Computed values

| crystal | symmetry | case | theory | atomic volume [Å³ per atom] | measured |
|---|---|---|---|---|---|
| SrPd5 | P6/mmm | - | DFT-r2SCAN | 18.6 | volume = 18.37 Å³/atom (diffraction) |
| Ti2Ag5 | I4/mmm | - | DFT-r2SCAN | 17.2 | - |
| wurtsalt ZnZrN2 | - | - | rev-vdW-DF2 | 12.3 | - |
| Co3Ni8 | C2/m | - | DFT-r2SCAN | 10.6 | - |
| β-CuSCN | R3m | - | DFT-HSE06 | 17.9 | CuSCN (Pbca): volume = 16.53 Å³/atom (diffraction) |
| Fe4Ni5 | I4/mmm | - | DFT-r2SCAN | 11.2 | - |
| Mg2CdZn2S5 | I-4m2 | - | DFT-r2SCAN | 21.9 | - |
| PrMg4Ga2 | Cmmm | - | DFT-r2SCAN | 22.4 | - |
| orthorhombic Ca2Si | - | - | DFT-r2SCAN | 27.5 | - |
| half-Heusler MgPtSb | F-43m | - | DFT-PBEsol | 20.6 | - |
| Li2CuSn | F-43m | - | DFT-r2SCAN | 15.3 | volume = 15.49 Å³/atom (diffraction) |
| Mn5Ge3 | P63/mcm | - | r2SCAN+rVV10 | 13.8 | - |
| double perovskite Sr2ScSbO6 | P2_1/c | - | r2SCAN+rVV10 | 12.9 | - |
| VRh4Pt4 | I4/mmm | - | DFT-r2SCAN | 14.3 | - |
| SiTeS | P2_1/c | - | r2SCAN+rVV10 | 29.1 | - |
| Y2HfN3 | Immm | - | DFT-r2SCAN | 13.4 | - |
| SrHf3N4 | R-3m | - | DFT-r2SCAN | 12.8 | - |
| Fe3GaSi2 | P4/mmm | - | DFT-r2SCAN | 10.6 | - |
| Ra8Bi10O27 | R-3 | - | DFT-r2SCAN | 17.1 | - |
| Zr8Sn4CN3 | P-3m1 | - | DFT-PBEsol | 17.1 | - |
| Ta5Mn3 | P4/mmm | - | DFT-r2SCAN | 15.1 | - |
| Nb3VS6 | P6322 | - | DFT-r2SCAN | 17.8 | - |
| Fe4O3F5 | Cmcm | - | r2SCAN+U | 11.3 | - |
| HgCdO2 | C2/m | - | r2SCAN+rVV10 | 15.0 | volume = 15.04 Å³/atom (diffraction) |
| HfCoAl2 | Cmcm | - | DFT-r2SCAN | 15.2 | - |
| La2PtZn | Pmmn | spin polarisation off | DFT-r2SCAN | 25.5 | - |
| MgCu2Si | Fm-3m | - | DFT-r2SCAN | 13.2 | - |
| Ta5W | C2/m | - | revTPSS | 17.3 | - |
| Ba3SiO | Pnma | - | DFT-r2SCAN | 30.9 | - |
| barite (BaSO4) | - | - | DFT-r2SCAN | 14.5 | volume = 14.45 Å³/atom (diffraction) |
| Bi6MgO12 | R-3 | - | DFT-r2SCAN | 14.7 | - |
| omega-Hf | - | - | DFT-r2SCAN | 22.1 | Hf (P63/mmc): volume = 22.38 Å³/atom (diffraction) |